Calculated properties

K4PbP2 (space group R-3m, no. 166) was studied in DFT-PBE, where its density of states within about 0.2 eV of the Fermi level equals 0.948 states/eV per atom.
Ca6SiGeO2 (space group Imm2, no. 44) was studied in DFT-PBE, where its volume equals 21.2 Å³/atom.
Experiment gives ErH2 (Fm-3m) a volume of 11.20 Å³/atom (diffraction). Within DFT-PBEsol, fcc erbium dihydride is found to have a volume of 11.4 Å³/atom.
Within PET-OMat-S (machine-learned potential), LaLuAl2O6 (space group I-42m) (+0.75% biaxial strain in the (001) plane) is found to have an energy relative to the unstrained cell of 1.103 meV/atom and a mean in-plane stress, positive in tension of 2.190 GPa.